Compound; Symmetry; expt.; Functional; Result
ZnSnMg4O6; C2/m; -; r2SCAN meta-GGA; enthalpy of formation -2.23 eV atom⁻¹
calcite calcium carbonate; -; volume 12.26 Å³/atom (diffraction); SevenNet-0+D3(BJ) (machine-learned potential); volume 12.4 Å³/atom
AlLiCs2Cl6; Fm-3m; -; PET-OMAD-S (machine-learned potential); "G_Hill 12.17 GPa; Hill Young's modulus E_H 31.18 GPa; stiffness matrix element C11 32.43 GPa; stiffness matrix element C12 19.36 GPa; stiffness matrix element C44 18.44 GPa; Poisson's ratio (Hill) 0.281"
AgBPbO4; I-4; -; r2SCAN+rVV10; mean density of states in a window of roughly ±0.2 eV centred on E_F 0.274 states/eV per atom